First-principles data

According to DFT (PBEsol), Rh2PtAl [No. 123] has an average volume per atom of 13.8 Å^3/atom.
At the DFT (r2SCAN) level, Sc2AlGaN4 [No. 12] (biaxial ε∥ = -1.2%, (001) plane) shows an average volume per atom of 10.0 Å^3/atom.
At the DFT (r2SCAN) level, La4CoIr3Ge4 [No. 121] shows an average volume per atom of 21.9 Å^3/atom.
At the SCAN+rVV10 level, HfPbO4 [I41md] shows an average volume per atom of 13.1 Å^3/atom.
At the DFT (PBEsol) level, L10 PdCu [P4/mmm] shows an average volume per atom of 13.0 Å^3/atom. Experimentally, PdCu (Pm-3m) has a volume of 13.34 Å³/atom (diffraction).
According to rVV10, TiZrSnS2Se4 [No. 8] has an average volume per atom of 24.5 Å^3/atom.
According to MS1, YScCTe [No. 187] has an average volume per atom of 20.4 Å^3/atom.
At the SevenNet-l3i5 (machine-learned potential) level, Cs2PbF2Cl2 [I4/mmm] shows an average volume per atom of 31.4 Å^3/atom.
According to optPBE-vdW, LiNbO3-type MgTiO3 [R3c] has an average volume per atom of 10.5 Å^3/atom. When MgTiO3 (R-3) is measured, the volume is 10.26 Å³/atom (diffraction).
According to MS-PBEl, CrCdInF6 [No. 149] has an average volume per atom of 18.3 Å^3/atom.
According to hybrid DFT (HSE06), La2AgAuIn2Ga4 [No. 5] (biaxial ε∥ = +0.8%, (001) plane) has an average volume per atom of 22.5 Å^3/atom.
At the hybrid DFT (HSE06) level, ZrTa2Rh9 [No. 164] (-1% axial strain in the [11-20] direction) shows an average volume per atom of 14.4 Å^3/atom.